DFT results

Ti-Mo compound TiMo3 (Cmmm) / EAM (force field) / B0: 209 GPa
ferroelectric sodium nitrite / MACE-MPA-0 (machine-learned potential) / volume per atom: 14 A^3/atom [experimental value: volume = 13.00 Å³/atom (30 K, diffraction)]
α-elemental tantalum / LDA / volume per atom: 17 A^3/atom [experimental value: volume = 18.06 Å³/atom (diffraction)]
antifluorite sodium monoxide / PBE / calculated energy gap: 1.9 eV
sodium indate (NaInO2) (R-3m) / LDA / B0: 110 GPa
strontium disilicide (SrSi2) (P6/mmm) / PBE / formation energy: -0.2 eV atom⁻¹ [experimental value: SrSi2 (I41/amd): formation enthalpy = -120.9 kJ/mol (298 K, Knudsen effusion mass spectrometry and weight loss)]
α-caesium chloride (Pm-3m) / PET-OMAD-S (machine-learned potential) / shear modulus (VRH average): 10.53 GPa / Young's modulus (Voigt–Reuss–Hill average): 26.44 GPa / elastic stiffness constant C11: 36.80 GPa / elastic stiffness constant C12: 8.64 GPa / elastic stiffness constant C44: 8.65 GPa / νH: 0.256 [experimental value: shear modulus = 10.14 GPa (CsCl type, 286 K, Hill average from single-crystal constants, ultrasonic pulse), Young's modulus = 25.17 GPa (CsCl structure, polycrystal, 298 K, Voigt-Reuss-Hill average of single-crystal constants, from single-crystal elastic constants), C11 = 36.4 GPa (single crystal, 293 K, ultrasonic), C12 = 9.2 GPa (single crystal, 293 K, ultrasonic), C44 = 8 GPa (CsCl structure, single crystal, 298 K, adiabatic, ultrasonic), Poisson's ratio = 0.27 (cubic, 293 K, polycrystal average from single-crystal data)]
B3N2P (I-4m2) / PBEsol / elastic stiffness constant C33: 568.4 GPa / elastic stiffness constant C44: 294.4 GPa / νH: 0.147 / Vickers hardness HV from an empirical formula: 38.27 GPa / speed of sound (longitudinal, polycrystalline): 13.57 km s⁻¹ / polycrystalline transverse sound velocity: 8.723 km s⁻¹
zinc-blende boron monoarsenide / PBE / volume per atom: 14 A^3/atom [experimental value: volume = 13.63 Å³/atom (diffraction)]
epsilon-zirconium(II) hydride, under 15 GPa / PBEsol (remark: doubtful) / shear modulus (VRH average): 43.94 GPa / Young's modulus (Voigt–Reuss–Hill average): 122.6 GPa / elastic stiffness constant C44: 46.08 GPa / νH: 0.395 / speed of sound (longitudinal, polycrystalline): 6.328 km s⁻¹ / polycrystalline transverse sound velocity: 2.634 km s⁻¹
fluorite calcium difluoride, under 2 GPa / PBEsol / volume per atom: 13 A^3/atom [experimental value: CaF2 (Fm-3m) at ambient pressure: volume = 13.59 Å³/atom (diffraction)]
wurtzite boron monophosphide, under 8 GPa / PBEsol / a: 3.133 angstrom / unit-cell edge length c: 5.201 angstrom / crystallographic density Dx: 3.138 g cm⁻³ / avg. NN distance rNN: 1.924 angstrom / shortest B–neighbor distance in the first coordination shell: 1.924 angstrom / longest B bond length in the first coordination shell: 1.944 angstrom [experimental value: BP (cubic, F-43m) at ambient pressure: density = 2.97 g/cm³]
B2 MgAg (Pm-3m), at 10 GPa / LDA / calculated energy gap: 0.0 eV [experimental value: MgAg (Pm-3m) at ambient pressure: band gap = 0 eV (metallic, no gap)]
LaPt2 (Fd-3m), on the lattice of YPt2 / r2SCAN / bulk resistivity at room temperature: 24 micro-ohm cm
TiVCN (P3m1) / PET-OMat-S (machine-learned potential) (remark: without LO-TO splitting) / top zone-centre optical mode: 727 cm⁻¹
Ti-Ag-Al compound TiAgAl2 (P-6m2) / EAM (force field) (remark: doubtful: it relaxed to a cell whose proportions differ from the given one's by over 8%) / elastic stiffness constant C44: 15.78 GPa / νH: 0.368 / speed of sound (longitudinal, polycrystalline): 4.908 km s⁻¹ / polycrystalline transverse sound velocity: 2.240 km s⁻¹ / Debye characteristic temperature from elastic data: 290.4 K
Nb-Ir compound NbIr (Pmma) / PW91 / near-Fermi-level density of states (DOS, window half-width ≈ 0.2 eV): 0.966 states/eV per atom / average Fermi velocity: 4.250 10⁵ m/s
Ta2VN3 (P-62m) / MACE-MPA-0 (machine-learned potential) / shear modulus (VRH average): 45.65 GPa / Young's modulus (Voigt–Reuss–Hill average): 132.0 GPa / elastic stiffness constant C11: 434.5 GPa / elastic stiffness constant C12: 418.4 GPa / elastic stiffness constant C13: 315.3 GPa / elastic stiffness constant C33: 669.5 GPa
CdHg3S4 (Cm) / Stillinger-Weber (force field) / volume per atom: 25 A^3/atom
MgCdSSe (P3m1) / PET-OMat-S (machine-learned potential) / volume per atom: 26 A^3/atom
copper (Cu) (Fm-3m) / r2SCAN / near-Fermi-level density of states (DOS, window half-width ≈ 0.2 eV): 0.285 states/eV per atom / average Fermi velocity: 11.42 10⁵ m/s / Drude ħω_p (rms average over x, y and z): 9.268 eV / bulk resistivity × MFP, directional mean: 6.571 10⁻¹⁶ Ω m² [experimental value: plasma energy = 8.7 eV (Drude fit with constant interband permittivity)]
rock-salt calcium monoselenide (Fm-3m), under 1.5 GPa / PBEsol / volume per atom: 25 A^3/atom
InAlN2 (indium aluminum nitride) (R-3m) / SCAN (remark: doubtful) / harmonic mean of the directional hole effective masses: 0.687 m₀
InN (F-43m) / GFN1-xTB (tight binding) / shear modulus (VRH average): 30.80 GPa / Young's modulus (Voigt–Reuss–Hill average): 81.59 GPa / elastic stiffness constant C11: 110.4 GPa / elastic stiffness constant C12: 61.04 GPa / elastic stiffness constant C44: 35.72 GPa / νH: 0.325